{"compound": "Al5PAs2Sb2", "space_group": "Imm2, #44", "method": "GGA-PBEsol", "mean atomic volume [Å^3/atom]": 25}
{"compound": "Hf4PtPd", "space_group": "P4/mmm, #123", "method": "GGA-PBEsol", "lowest q = 0 optical phonon frequency ν_opt (minus sign if imaginary) [cm⁻¹]": 62.24, "ab-plane electron-phonon resistivity at room temperature [uOhm cm]": 13.87, "c-axis resistivity due to electron-phonon scattering at room temperature [uOhm cm]": 17.84, "electron-phonon coupling constant λ": 0.317, "average distance an electron travels between collisions at room temperature [nm]": 9.144}
{"compound": "TiTaRu4Al2", "space_group": "P4/mmm, #123", "method": "HSE", "formation energy [eV/atom]": -1.0}
{"compound": "PtSnS2Se", "space_group": "C2/m", "method": "rVV10", "mass per unit volume [g/cm³]": 5.979, "mean nearest-neighbor separation [angstrom]": 2.432, "lattice parameter a [angstrom]": 15.30, "lattice constant b [angstrom]": 3.705, "c [angstrom]": 9.588, "conventional-cell β [deg]": 111.0}
{"compound": "YScCO", "space_group": "P63mc", "method": "MACE-MPA-0+D3(BJ) (machine-learned potential)", "incompressibility [GPa]": 136}
{"compound": "CaTa2O6", "space_group": "C2/m, #12", "method": "GGA-PBEsol", "lowest q = 0 optical phonon frequency ν_opt (minus sign if imaginary) [cm⁻¹]": 113.9, "orientationally averaged electronic relative permittivity ε_r,∞": 4.003, "n_∞ (orientational average)": 2.001}
{"compound": "Na2Te5", "space_group": "C2/m", "method": "PET-OMat-S (machine-learned potential)", "remark": "without LO-TO splitting", "highest Γ-point phonon frequency [cm⁻¹]": 151}
{"compound": "Hf4RuCo", "space_group": "I422, #97", "method": "r²SCAN", "density of states within about 0.2 eV of the Fermi energy [states/eV per atom]": 0.806}
{"compound": "CaCu2Sn", "space_group": "P4/mmm, #123", "method": "HSE", "computed electronic band gap [eV]": 0.0}
{"compound": "NdIrSi3", "space_group": "I4mm, #107", "system": "in the unit cell of NdCoSi3", "method": "PBEsol+U", "density of states within about 0.2 eV of the Fermi energy [states/eV per atom]": 0.311, "spin polarization near E_F [%]": 6.95, "largest on-site spin moment [Bohr magnetons]": 2.866}
{"compound": "Ta5Nb3AlGaGe2", "space_group": "P1, #1", "method": "r²SCAN", "formation energy [eV/atom]": -0.3}
{"compound": "MgMoN2", "space_group": "P6_3/mmc, #194", "system": "(0001) biaxial strain, ε = +1%", "method": "SevenNet-0+D3(BJ) (machine-learned potential)", "strain energy [meV/atom]": 3.464, "mean in-plane normal stress in the tension-positive convention [GPa]": 5.568}
{"compound": "Zr6InZn", "space_group": "Pm-3, #200", "method": "rev-vdW-DF2", "formation energy [eV/atom]": -0.2}
{"compound": "Ti3Ni3GeSi2", "space_group": "P-62m, #189", "system": "in the unit cell of Ti3Pd3GeSi2", "method": "r²SCAN", "computed electronic band gap [eV]": 0.0}
{"compound": "stannite Cu2CdSnS4", "system": "uniaxial strain ∥ [100]: +2.4%", "method": "HSE", "computed electronic band gap [eV]": 1.2, "expt.": "unstrained Cu2CdSnS4 (I-42m): band gap 1.38 eV"}
{"compound": "WTiSe3Te", "space_group": "P3m1, #156", "method": "rVV10", "remark": "without LO-TO splitting", "highest Γ-point phonon frequency [cm⁻¹]": 305}